Computed values

## L12 ZnPt3, on the lattice of MnPt3
DFT-PBEsol results
density of states within about 0.2 eV of the Fermi energy: 0.847 states/eV per atom
⟨vF⟩: 4.497 10⁵ m/s

## Co-Cu compound CoCu8 (space group I4/mmm)
DFT (r2SCAN) results
density of states within about 0.2 eV of the Fermi energy: 0.336 states/eV per atom
spin polarization around the Fermi energy: -9.48 %
largest local spin magnetic moment μ_spin: 1.861 Bohr magnetons

## Ba-Ca-Zn-Mg compound BaCaZnMg (space group F-43m)
DFT (r2SCAN) results
density of states within about 0.2 eV of the Fermi energy: 0.869 states/eV per atom
⟨vF⟩: 3.786 10⁵ m/s
direction-averaged Drude plasma frequency: 3.288 eV
orientation-averaged ρλ product: 20.30 10⁻¹⁶ Ω m²

## W-Fe compound W3Fe5 (space group P4/mmm)
r2SCAN-L results
density of states within about 0.2 eV of the Fermi energy: 0.644 states/eV per atom
spin polarization around the Fermi energy: 11.85 %
largest local spin magnetic moment μ_spin: 2.189 Bohr magnetons

## InGa3As2Sb2 (space group R3m), on the lattice of InAl3As2Sb2
DFT (LDA) results
density of states within about 0.2 eV of the Fermi energy: 0.034 states/eV per atom

## Pt-Au compound Pt5Au (space group P4/mmm)
DFT (LDA) results
density of states within about 0.2 eV of the Fermi energy: 1.483 states/eV per atom

## W2RuPt (space group Pmmm)
optB88-vdW results
density of states within about 0.2 eV of the Fermi energy: 0.591 states/eV per atom
⟨vF⟩: 4.973 10⁵ m/s

## TiPt2S3Se3 (space group P3m1)
vdW-DF results
density of states within about 0.2 eV of the Fermi energy: 0.115 states/eV per atom

## Ba-Pd-Sn compound BaPdSn2 (space group R-3m)
DFT (r2SCAN) results
density of states within about 0.2 eV of the Fermi energy: 0.354 states/eV per atom
⟨vF⟩: 6.538 10⁵ m/s
direction-averaged Drude plasma frequency: 3.990 eV
Drude plasma frequency for light polarized in the basal plane: 4.467 eV
c-axis Drude plasma frequency: 2.803 eV
orientation-averaged ρλ product: 22.54 10⁻¹⁶ Ω m²

## Ag-Cu-Al compound Ag2Cu3Al2 (space group C2/m), -3% uniaxial strain along [001], other dimensions held
DFT (r2SCAN) results
density of states within about 0.2 eV of the Fermi energy: 0.252 states/eV per atom
E(ε) − E(0): 7.309 meV per atom
uniaxial tensile stress (negative in compression): -5.625 GPa

## molybdenum titanium telluride (Mo2TiTe6) (space group C2/m), on the lattice of Zr2TiTe6
hybrid DFT (HSE06) results
density of states within about 0.2 eV of the Fermi energy: 0.356 states/eV per atom

## barium strontium arsenide (BaSrAs2) (space group P-6m2), on the lattice of BaCaAs2
DFT-PBEsol results
density of states within about 0.2 eV of the Fermi energy: 0.111 states/eV per atom

## Sc-Ag-Al compound ScAg4Al (space group F-43m)
DFT-PBEsol results
remark: doubtful
density of states within about 0.2 eV of the Fermi energy: 0.233 states/eV per atom

## Ta-V-Mo-Ru compound TaVMoRu (space group P4mm)
DFT (LDA) results
density of states within about 0.2 eV of the Fermi energy: 0.468 states/eV per atom
⟨vF⟩: 3.792 10⁵ m/s

## La-Sc-Ni-Cu compound LaScNiCu (space group Amm2), on the lattice of LaYNiCu
v2-sregTM results
density of states within about 0.2 eV of the Fermi energy: 0.956 states/eV per atom

## CuGeSbTe (space group R3m), +3.6% shear strain between [0001] and [11-20]
hybrid DFT (HSE06) results
density of states within about 0.2 eV of the Fermi energy: 0.093 states/eV per atom
E(ε) − E(0): 2.644 meV per atom
τ_shear: 0.863 GPa

## delafossite PdCoO2 (space group R-3m)
DFT-PBEsol results
density of states within about 0.2 eV of the Fermi energy: 0.189 states/eV per atom
⟨vF⟩: 4.493 10⁵ m/s
direction-averaged Drude plasma frequency: 3.567 eV
Drude plasma frequency for light polarized in the basal plane: 4.362 eV
orientation-averaged ρλ product: 22.55 10⁻¹⁶ Ω m²
in-plane ρλ product: 15.09 10⁻¹⁶ Ω m²
observed: plasma energy = 4.13 eV (in the basal plane, Drude-Lorentz fit to infrared conductivity), plasma energy = 4.13 eV (in the basal plane, at 295 K, from the optical conductivity, on a single crystal)

## Mn4Fe2GeSi (space group P-4m2)
DFT-PBEsol results
remark: doubtful
density of states within about 0.2 eV of the Fermi energy: 0.393 states/eV per atom
spin polarization around the Fermi energy: 65.64 %
shear modulus (VRH average): 133.1 GPa
Hill-averaged Young's modulus: 337.2 GPa
elastic constant C11: 445.1 GPa
elastic constant C12: 95.17 GPa

## gamma-titanium aluminide, -3% uniaxial strain along [001], other dimensions held
optB88-vdW results
density of states within about 0.2 eV of the Fermi energy: 0.896 states/eV per atom
⟨vF⟩: 3.677 10⁵ m/s
E(ε) − E(0): 7.418 meV per atom
uniaxial tensile stress (negative in compression): -4.973 GPa

## NbIr3 (space group Pm-3m), +2% uniaxial strain along [111]
DFT-PBEsol results
density of states within about 0.2 eV of the Fermi energy: 0.405 states/eV per atom
⟨vF⟩: 5.999 10⁵ m/s
E(ε) − E(0): 11.24 meV per atom
uniaxial tensile stress (negative in compression): 12.12 GPa

## indium gallium telluride (In2GaTe3) (space group P-3m1)
DFT (r2SCAN) results
density of states within about 0.2 eV of the Fermi energy: 0.388 states/eV per atom
direction-averaged Drude plasma frequency: 5.165 eV
Drude plasma frequency for light polarized in the basal plane: 5.180 eV
orientation-averaged ρλ product: 16.44 10⁻¹⁶ Ω m²
in-plane ρλ product: 16.06 10⁻¹⁶ Ω m²
product of resistivity and electron mean free path along the c direction: 17.26 10⁻¹⁶ Ω m²

## niobium antimonide (Nb3Sb) (space group Pm-3n)
DFT-PBEsol results
density of states within about 0.2 eV of the Fermi energy: 0.593 states/eV per atom

## magnesium rhodium tin germanide (Mg4Rh2SnGe) (space group P-6m2)
LAK results
density of states within about 0.2 eV of the Fermi energy: 0.325 states/eV per atom

## gallium arsenide (GaAs) (space group P63/mmc)
DFT-PBEsol results
density of states within about 0.2 eV of the Fermi energy: 0.426 states/eV per atom